compound; symmetry; theory; remark; result; experiment
rock-salt magnesia; -; BEEF-vdW; -; ΔEf -2.75 eV atom⁻¹; formation enthalpy = -601.7 kJ/mol (NaCl type, 298 K)
BaFe2Se3; Pnma; AM05; -; local spin moment on Fe 2.06 μB; ordered moment = 2.8 μB (orthorhombic Pnma, powder, for Fe, neutron scattering)
double perovskite Ba2CoWO6; -; revPBE+D3; in its own antiferromagnetic order; magnetic moment per atom 0.00 Bohr magnetons per atom; saturation moment per atom = 0.21 μB (in a saturating field, 1.6 K, pulsed-field magnetization)
montebrasite (LiAl(PO4)(OH)); -; r²SCAN; -; volume per atom 8.9 Å³/atom; volume = 8.90 Å³/atom (diffraction)